Calculated properties

Cd8S7Se [Pmm2], neutral Cd interstitial, 32-atom cell, from the pure elements
functional: vdW-DF-cx
remark: doubtful: it includes the strain energy of another functional's geometry
formation enthalpy: 2.44 eV

AgAlSe2 [P3m1], (11-20) surface, 5.6 Å film
functional: HSE
VBM depth below vacuum: 6.16 eV

NiPt [No. 12]
functional: GGA-PBEsol
average DOS within approximately ±0.4 eV of the Fermi level: 1.459 states/eV per atom
spin polarisation of the electronic states near the Fermi level: -40.41 %
largest on-site spin moment: 0.755 Bohr magnetons
experimental value: Ni0.5Pt0.5 (alloy, Fm-3m): ordered moment = 0.28 μB (for Ni, magnetic diffuse neutron scattering)

ZrPtSe2Te2 [P3m1], Bi substituting for Se (next to 3 Zr), 1 in 8
functional: r2SCAN+D3(BJ)
average DOS within approximately ±0.4 eV of the Fermi level: 0.215 states/eV per atom

VPd5 [Cmmm], (010) surface, 11.4 Å film
functional: HISS
average DOS within approximately ±0.2 eV of the Fermi level: 0.400 states/eV per atom
spin polarisation of the electronic states near the Fermi level: 30.64 %
largest on-site spin moment: 1.999 Bohr magnetons

CsKLi2Cd2O4 [No. 8]
functional: r²SCAN
remark: doubtful: two programs disagree under PBEsol
harmonic average of the effective mass of holes over crystal directions: 2.216 m₀

Ge3Si8C [No. 8]
functional: HSE
average DOS within approximately ±0.4 eV of the Fermi level: 0.031 states/eV per atom

HfMnIrRh [No. 216]
functional: MACE-MPA-0 (machine-learned potential)
volume per atom: 15.8 Å³ per atom

InGaSe2 [No. 51], 2D form, 1 layer
functional: HSE12s
CBM depth below vacuum: 3.87 eV

LaNiGe3 [No. 107], (100) surface, 6.6 Å film
functional: HISS
calculated energy band gap: 0.00 eV

CaMnIrGe2 [No. 119], Ni atom occupying an Ir lattice site (Ni_Ir), 11.1% Ni
functional: vdW-DF2
average DOS within approximately ±0.4 eV of the Fermi level: 0.543 states/eV per atom
spin polarisation of the electronic states near the Fermi level: -27.92 %
total magnetic moment per cell: 21.12 Bohr magnetons
largest on-site spin moment: 2.447 Bohr magnetons

ErTiGe [No. 129], (001) surface, 7.6 Å film
functional: r2SCAN+SOC
magnetization M: 1.13 μ_B/atom

In4GeS3 [No. 59], (100) surface, 8.3 Å film
functional: r²SCAN
average DOS within approximately ±0.2 eV of the Fermi level: 0.395 states/eV per atom

CuIn5S4Se4 [No. 111], neutral Se-on-In antisite (Se_In) (next to 4 Se), 28-atom cell, from the pure elements
functional: r2SCAN+D3(BJ)-ATM
remark: doubtful: it includes the strain energy of another functional's geometry
formation enthalpy: 3.31 eV

Ba2Ag3In6 [P-62m], (10-10) surface, 14.9 Å film
functional: GGA-PBEsol
electron work function: 3.09 eV

Ti2CoAl [I4/mmm], neutral Al-on-Co antisite, 32-atom cell, from the pure elements
functional: GGA-PBEsol
formation enthalpy: 0.93 eV

Ag8Cu [No. 164], neutral missing Cu atom (V_Cu), 36-atom cell, Ag-rich
functional: HSE
remark: doubtful: it includes the strain energy of another functional's geometry
formation enthalpy: 0.96 eV

HgBa2CuO4 [No. 123], neutral missing Hg atom (V_Hg), 32-atom cell
functional: r²SCAN
average DOS within approximately ±0.4 eV of the Fermi level: 0.245 states/eV per atom

ZrNbCu2Si4 [No. 99], Sc atom occupying a Zr lattice site (Sc_Zr), 1 in 4
functional: HISS
average DOS within approximately ±0.4 eV of the Fermi level: 0.175 states/eV per atom

Sr3Ag2Zn2P4 [No. 164], neutral missing Ag atom (V_Ag), 33-atom cell
functional: r²SCAN
average DOS within approximately ±0.4 eV of the Fermi level: 0.093 states/eV per atom

Hf2MoFe3 [No. 166], neutral Fe-on-Hf antisite (Fe_Hf), 24-atom cell
functional: GGA-PBEsol
remark: not the ground state
average DOS within approximately ±0.4 eV of the Fermi level: 1.079 states/eV per atom
spin polarisation of the electronic states near the Fermi level: -24.25 %
total magnetic moment per cell: 10.34 Bohr magnetons
largest on-site spin moment: 2.554 Bohr magnetons

LaPtSb [No. 186]
functional: optB88-vdW
average DOS within approximately ±0.4 eV of the Fermi level: 0.344 states/eV per atom

RhPt2Ni2Al5, slab cut parallel to the (110) plane, about 8 Å thick (on the ordered crystal's own axes), with Co for the outermost Pt
functional: r²SCAN
remark: doubtful
electron work function: 4.82 eV

Na4AuCoO5 [Cmcm], neutral Au vacancy, 44-atom cell
functional: GGA-PBEsol
total magnetic moment per cell: 15 Bohr magnetons
largest on-site spin moment: 2.643 Bohr magnetons

orthorhombic Pt3Si, Zn atom occupying a Pt lattice site (Zn_Pt) (site 2 of 2), 1 in 24
functional: HSE
average DOS within approximately ±0.4 eV of the Fermi level: 0.241 states/eV per atom

LiIrF6 [No. 148], Ca atom occupying a Li lattice site (Ca_Li), 1 in 4
functional: LDA
average DOS within approximately ±0.4 eV of the Fermi level: 0.568 states/eV per atom
spin polarisation of the electronic states near the Fermi level: -70.49 %
total magnetic moment per cell: 6.852 Bohr magnetons
largest on-site spin moment: 1.095 Bohr magnetons

VNi12Sb3 [No. 123]
functional: MACE-MPA-0 (machine-learned potential)
C44: 77.52 GPa
isotropic Poisson ratio (VRH): 0.313

Mg3Ga2GeO8 [No. 8], neutral missing Ga atom (V_Ga) (site 1 of 2), 28-atom cell
functional: r²SCAN
average displacement of first-nearest-neighbor atoms away from the defect site: 0.079 Å
maximum host-atom displacement Δr_max: 0.313 Å

Cs2CuAuBr6 [No. 139], (100) surface, 11.3 Å film
functional: GGA-PBEsol
VBM depth below vacuum: 5.79 eV

Cr3PtN [Pm-3m]
functional: HSE
remark: not the ground state; doubtful
average DOS within approximately ±0.4 eV of the Fermi level: 0.603 states/eV per atom

GaAlAsSb [No. 25], (010) surface, 18.8 Å film
functional: rVV10
VBM depth below vacuum: 4.75 eV

CuInSiO4 [No. 74], Ga atom occupying a Si lattice site (Ga_Si), 1 in 6
functional: r²SCAN
unit-cell edge length a: 5.779 Å
cell parameter along the b axis: 6.814 Å
c-axis lattice parameter: 7.845 Å
doped-site bond distance d_avg, averaged over the 4 nearest neighbours: 1.886 Å
ΔV_atom/V_atom: 0.128 %